Computed values

| crystal | space group | case | measured | functional | remark | mean atomic volume [A^3/atom] |
|---|---|---|---|---|---|---|
| CoRuAl | I4mm | - | - | GGA-PBEsol | - | 12 |
| Lu₆TeSSe | Cm | - | - | GGA-PBEsol | - | 24 |
| MnHg3S2Te2 | R-3m | - | - | r²SCAN | - | 24 |
| PbSiN₂ | I4̄2d | - | - | r²SCAN | - | 14 |
| HgPb3Se2Te2 | Cmmm | - | - | GFN1-xTB (tight binding) | - | 27 |
| Pb₂Y₂ZnW₂O₁₂ | R3̄ | - | - | SevenNet-l3i5 (machine-learned potential) | - | 13 |
| Sr₆SnO₈ | Fm3̄m | - | - | HSE | - | 17 |
| Fe3Co | Immm | +4.5% biaxial strain in the (010) plane | - | r²SCAN | - | 12 |
| Cs2PtI6 | Fm-3m | +0.75% biaxial strain in the (111) plane | unstrained Cs2PtI6 (Fm-3m): volume 38.59 Å³/atom (diffraction) | PET-MAD-S 1.6 (machine-learned potential) | - | 43 |
| Mg₂SiGeO₆ | P1 | +1.5% strain applied along the [001] axis | - | rigid-ion Morse (force field) | doubtful: it relaxed to a cell whose proportions differ from the given one's by over 8% | 11 |
| HfNb₃C₂P₂ | P3m1 | - | - | GGA-PBEsol | - | 14 |
| Mg₂ZnHgTe₄ | Amm2 | - | - | HSE | - | 33 |
| Ta₄Ni₃ | P6/mmm | - | - | LDA | - | 14 |
| C₁₀H₆Br₂N₂O₄ | P1̄ | under 1 GPa pressure | - | r²SCAN+D3(BJ) | - | 11 |
| Ti₂I₃Br₃ | Amm2 | - | - | r²SCAN+D3(BJ) | - | 32 |
| antiperovskite Ba₃SnO | Pm3̄m | - | volume 32.34 Å³/atom (diffraction) | PBE0-1/3 | - | 33 |